Computed values

Q: What does TPSS give for HfTeF2 [P4/mmm]?
A: The enthalpy of formation is -2.47 eV/atom.

Task: estimate the rSCAN result for a 2D slab of CoBr2 (cobalt dibromide).
Answer: VBM depth below vacuum 6.65 eV

Q: What does PBEsol give for a 2D slab of Sc2Te3 (scandium sesquitelluride)?
A: The hole effective mass (harmonic mean over directions) is 0.151 m_0.

Q: What does optB88-vdW give for HfTe2 [P-3m1] (remark: without LO-TO splitting)?
A: The maximum zone-center phonon frequency (no LO-TO splitting) is 164 cm-1.

Task: estimate the PBE result for α-trisilicon tetranitride (+1% biaxial strain in the (0001) plane, other dimensions held).
Answer: calculated Eg (direct) 4.594 eV
Experiment gives unstrained Si3N4 (P31c) an optical gap of 5.6 eV (powder, diffuse reflectance edge).

Q: What does LDA give for Mg4CdHgO6 [P2/m]?
A: The atomic volume is 10.4 Å3/atom.

Task: estimate the Stillinger-Weber (force field) result for zinc-blende HgSe [F-43m].
Answer: atomic volume 28.1 Å3/atom
As measured, HgSe (F-43m) has a volume of 28.07 Å³/atom (diffraction).

Q: What does WC give for ordered MgS0.5Se0.5 [P4/mmm] (-1.5% uniaxial strain along [110])?
A: The calculated Eg (direct) is 2.282 eV.